Computed values

A nanosheet of monoclinic WTiS2Se2 (space group #8) (2L) was studied in PBE+D3(BJ), where its calculated bandgap equals 0.00 eV.
monoclinic In5AlSb6 (space group #8) was studied in SevenNet-0+D3(BJ) (machine-learned potential), where its Hill shear modulus equals 11.63 GPa, its Hill-averaged Young's modulus equals 32.03 GPa, its ν (Hill average) equals 0.377 and its hardness (Vickers, empirical estimate) equals 1.756 GPa.
The (11-20) surface of Li2Ag2Cl3Br (space group R3m) (5.7 Å film) was studied in revPBE+D3(BJ), where its EA equals 2.51 eV.
Within HSE06@PBE, rhombohedral K4ZnPAs (space group #160) is found to have a calculated minimum direct band gap of 1.616 eV.
Fe_Mo in hexagonal MoSe2 (space group #194) (1-in-8 doping, with -3% equibiaxial strain parallel to (0001)) was studied in HSEsol, where its maximum local spin moment equals 2.999 μ_B.
As substituting for O (next to 1 Si and 2 Ti) in TiSiO4 (space group Pmn21) (6.25% As) was studied in BLYP, where its calculated widest DOS gap near the Fermi level EF equals 0.487 eV and its calculated E_gap (HOMO-LUMO) equals 0.000 eV.
Within PBE, the (010) surface plane of orthorhombic CrZn2Te3 (space group #44) (thickness t = 6.6 Å) is found to have a surface energy per unit area of 0.26 J m⁻².
Within PET-OMAD-S (machine-learned potential), rhombohedral In8Sb3PAs4 (space group #160) is found to have an energy of mixing ΔE_mix (reference states: In2PAs and In2SbAs, both in space group R3m) of 8.401 meV per atom.
Within PBEsol, V_Ba^{×} in cubic perovskite BaMoO3 (40-atom supercell, elemental reference states) (remark: doubtful: the cell's symmetry or starting geometry may have kept it from a lower structure) is found to have a defect formation enthalpy ΔHf of 3.69 eV.
Within rev-vdW-DF2, a nanosheet of monoclinic ordered W0.5Mo0.5Se2 (space group #12) (1 monolayer) is found to have a calculated bandgap of 1.50 eV. Experimentally, W0.5Mo0.5Se2 (monolayer, P63/mmc) has an optical gap of 1.65 eV (monolayer, 12 K, photoluminescence).
A nanosheet of monoclinic H4SnN2F2 (space group #12) (1 monolayer) was studied in r²SCAN+D3(BJ), where its electron band mass equals 0.48 m_0.
Within r²SCAN+SOC, the (11-20) surface plane of rhombohedral PTaC2 (space group #160) (thickness t = 6.1 Å) is found to have an EA of 3.83 eV.